Q: What does GGA-PBEsol give for Sc5 Si1 Te4 (I4/m)?
A: The average volume per atom is 23.6 Å³ per atom.

Q: What does r2SCAN+D3(BJ) give for Hf3 Pt1 S7 Se1 (P3m1)?
A: The average volume per atom is 21.6 Å³ per atom.

Task: estimate the MACE-MPA-0 (machine-learned potential) result for silver lanthanum tungstate (I-4) (+1.5% uniaxial strain along [110]).
Answer: average volume per atom 14.5 Å³ per atom

Experiment gives MnO (Fm-3m) a volume of 10.97 Å³/atom (diffraction).
Task: estimate the GGA-PBEsol result for manganese(II) oxide (P6_3mc).
Answer: average volume per atom 13.3 Å³ per atom

Q: What does MS-B86bl give for SrCuS2 (P4/mmm)?
A: The average volume per atom is 22.5 Å³ per atom.

Q: What does r2SCAN+D3(BJ)-ATM give for C2 N2 O6 Se2 (C2/c)?
A: The average volume per atom is 14.0 Å³ per atom.

Experimentally, Ag (Fm-3m) has a volume of 17.06 Å³/atom (diffraction).
Q: What does LDA give for Ag (Im-3m)?
A: The average volume per atom is 16.1 Å³ per atom.

Task: estimate the GGA-PBEsol result for NbTi2O6 (P-31m) (remark: doubtful).
Answer: average volume per atom 10.5 Å³ per atom

Experimentally, unstrained VPd3 (I4/mmm) has a volume of 14.34 Å³/atom (diffraction).
Q: What does r²SCAN give for L12 VPd3 (+0.5% biaxial strain in the (001) plane)?
A: The average volume per atom is 14.6 Å³ per atom.

Experiment gives C18H16Cl2N4Pd (P-1) at ambient pressure a volume of 10.83 Å³/atom (293 K, diffraction).
Task: estimate the r2SCAN+D3(BJ) result for C18H16Cl2N4Pd (P-1) (at 1 GPa).
Answer: average volume per atom 9.6 Å³ per atom

Q: What does r²SCAN give for Ge1 Mn16 Pb1 (C2/m)?
A: The average volume per atom is 11.4 Å³ per atom.

Q: What does r²SCAN give for ordered K0.25Rb0.75I (Cmmm)?
A: The average volume per atom is 49.2 Å³ per atom.

Task: estimate the PET-OMat-S+D3(BJ) (machine-learned potential) result for Cu3 Nb1 Se3 Te1 (R3m).
Answer: average volume per atom 22.1 Å³ per atom

Task: estimate the LDA result for Fe2Co5Ni (I4/mmm).
Answer: average volume per atom 10.2 Å³ per atom

Task: estimate the r²SCAN result for Cu2InBi3 (Amm2).
Answer: average volume per atom 24.5 Å³ per atom

Task: estimate the r²SCAN result for La3 Mg3 Pd1 Pt2 (P-62m).
Answer: average volume per atom 23.6 Å³ per atom